First-principles data

Compound & Symmetry & Case & experimental value & Method & Remark & Result \\
\hline
MoSi4W & Cmme & (110)-oriented surface, 7.8 Å thick layer & - & WC & - & DOS within ~0.2 eV of EF 0.416 states/eV per atom \\
Sn3GeHfSiN8 & Pm & - & - & PET-OMat-S (machine-learned potential) & - & formation energy -0.28 eV per atom \\
AuMnSb & F-43m & Mn-site Cr, substituted fraction x = 1/8 & - & DFT (PBEsol) & not the ground state & substitution energy 0.31 eV \\
zinc-blende CdSe & F-43m & (110) surface, 8.6 Å film & CdSe (P63mc): electron affinity = 4.95 eV (approximate value) & DFT (PBEsol) & - & EA 4.35 eV \\
InAl5N6 & Cm & Ga substituting for Al (site 4 of 5), 1 in 10 & - & HSE06@PBE & - & calculated maximum bandgap in the neighbourhood of the Fermi energy 3.654 eV; calculated E_LUMO − E_HOMO 3.654 eV \\
BiPPd2Sr & I4mm & (110)-oriented surface, 6.6 Å thick layer & - & r2SCAN meta-GGA & - & ⟨dNN⟩ 2.576 Å; extent of the slab's atomic coordinates along the surface normal 5.695 Å; shortest nearest-neighbor distance 2.267 Å \\
GaIn3Se2Te2 & P3m1 & Se-site As (next to 3 Ga), substituted fraction x = 1/8 & - & PBE+D3(BJ) & - & cell length a 4.121 Å; lattice parameter c 16.47 Å; mean dopant–neighbour distance over the 3 closest atoms 2.523 Å; change in average atomic volume -1.232 % \\
CdZn2S3 & P3m1 & neutral Zn vacancy (site 1 of 2), 24-atom cell, from the pure elements & - & DFT (PBE) & - & defect formation enthalpy ΔHf 3.97 eV \\
AlAs5Ga4 & Cm & neutral native As interstitial, pure-element reservoirs, 30-atom supercell & - & DFT (PBEsol) & doubtful: it includes the strain energy of another functional's geometry & defect formation enthalpy ΔHf 3.40 eV \\
wurtzite CdTe & P63mc & (10-10) surface, 8.1 Å film & CdTe (P63mc): band gap = 1.47 eV (film, UV-Vis absorption) & HSE06@PBE & - & calculated minimum direct band gap 2.011 eV \\
MgCdF4 & Cmmm & (100) surface, 13.9 Å film & - & DFT-LDA & doubtful: it includes the strain energy of another functional's geometry & specific surface energy 0.86 J/m^2 \\
Ni3Al4 & C2/m & (001) surface, 4.6 Å film & - & DFT (PBE) & doubtful & DOS within ~0.2 eV of EF 0.635 states/eV per atom \\
fluorite-type CoSi2 & Fm-3m & (110)-oriented surface, 3.8 Å thick layer & - & DFT (PBE) & - & DOS within ~0.2 eV of EF 0.625 states/eV per atom \\
WC-type MoP & - & (11-20)-oriented surface, 6.4 Å thick layer & - & DFT (PBEsol) & - & specific surface energy 2.65 J/m^2 \\
Cd4MgS6Zn & P3m1 & neutral Cu interstitial, 36-atom simulation cell & - & DFT (PBEsol) & - & calculated maximum bandgap in the neighbourhood of the Fermi energy 0.959 eV; calculated E_LUMO − E_HOMO 0.000 eV \\
WMoS2Se2 & P1 & neutral S vacancy (site 3 of 4), 24-atom cell, from the pure elements & - & r²SCAN+D3(BJ) & - & defect formation enthalpy ΔHf 3.60 eV \\